We ran r²SCAN+rVV10 with independent particles and G0W0's gap, where absorption reaches 1 per μm on InBr (space group Cmcm) (on the r2SCAN+rVV10 structure) (remark: by direct transitions alone, 0.43 eV above the indirect gap) and found that its theoretical optical gap is 2.28 eV. In the lab, it shows a band gap of 2.13 eV (single crystal, 2 K, wavelength-modulated absorption).

When chalcopyrite silver thiogallate (space group I-42d) is calculated with r²SCAN+D3 (remark: the highest polar mode's), the TO phonon at Γ is 368 cm⁻¹.